According to DFT (r2SCAN), orthorhombic BaSr2CdTe4 (Cmmm) has an electron band mass of 0.19 mₑ.

At the HISS level, monoclinic Sr3VO4 (P2/c) shows a theoretical minimum direct band gap of 3.936 eV and a largest local spin magnetic moment μ_spin of 2.524 μB.

According to DFT (r2SCAN), tetragonal SrAg2S2 (I41/amd) (remark: without LO-TO splitting) has a highest Γ-point phonon frequency of 339 cm-1.

At the HISS level, SrZn3Si (I4mm) shows a lowest Γ-point phonon frequency excluding acoustic modes (imaginary reported as negative) of 105.6 cm-1.

At the hybrid DFT (HSE06) level, triclinic LiAgSc2Se3Te (P1) shows a theoretical band gap of 2.48 eV.

According to SevenNet-l3i5+D3(BJ) (machine-learned potential), GdSeF (P4/nmm) has a formation energy per atom of -2.97 eV per atom.

According to DFT (r2SCAN), tetragonal K2AgSbO4 (I-4) ((001) in-plane biaxial strain of +1%) has an elastic strain energy of 0.867 meV per atom and an avg. in-plane stress (+ = tension) of 0.773 GPa.

According to r2SCAN+D4+SOC, monoclinic ordered Sr2Cd0.5Hg0.5As2 (Cm) has a harmonic mean of the directional hole effective masses of 0.232 mₑ.

According to DFT (LDA), monoclinic CsRb2NbSe3Te (Cm) (+1% [010] uniaxial strain) has an elastic strain energy of 0.188 meV per atom and a uniaxial stress (+ tensile, − compressive) of 0.173 GPa.

According to DFT (PBEsol), hexagonal Sc2ZnAl3 (P63/mmc) has an electronic density of states near the Fermi level (within about 0.4 eV) of 0.697 states/eV per atom, a polycrystalline shear modulus in the Voigt-Reuss-Hill approximation of 66.50 GPa, a Young's modulus E in the Hill approximation of 160.6 GPa, a stiffness matrix element C11 of 188.0 GPa, a stiffness matrix element C12 of 46.72 GPa and a stiffness matrix element C13 of 46.16 GPa.

At the r2SCAN+D3(BJ) level, cubic TiNbVW (F-43m) (pressurized to 3 GPa) shows a theoretical band gap of 0.00 eV.

According to hybrid DFT (HSE06), Li2TlAlSe4 (I-4) (-3% biaxial strain in the (001) plane, other dimensions held) has a theoretical minimum direct band gap of 2.458 eV.

According to hybrid DFT (HSE06), monoclinic SrAl2O4 (C2) ((010) in-plane biaxial strain of -1.5%) has a theoretical minimum direct band gap of 6.129 eV. As measured, unstrained SrAl2O4 (P21) has an optical gap of 6.5 eV (onset of fundamental absorption in VUV spectra).

According to DFT (PBEsol), rhombohedral Sr3SeO6 (R-3) has a theoretical density of 5.314 g/cm3, a mean nearest-neighbour (NN) spacing of 2.014 angstrom, a unit-cell edge length a of 5.873 angstrom, a c lattice constant of 13.74 angstrom and an average distance from the Sr site to its first coordination shell of 2.670 angstrom.

According to PET-OMAD-S (machine-learned potential), orthorhombic Hg2ZnSeTe2 (Imm2) (-3.6% [100] uniaxial strain) has an atomic volume of 29.9 Å³/atom.

At the DFT (r2SCAN) level, orthorhombic La2Ni2Al (Immm) shows an atomic volume of 20.9 Å³/atom.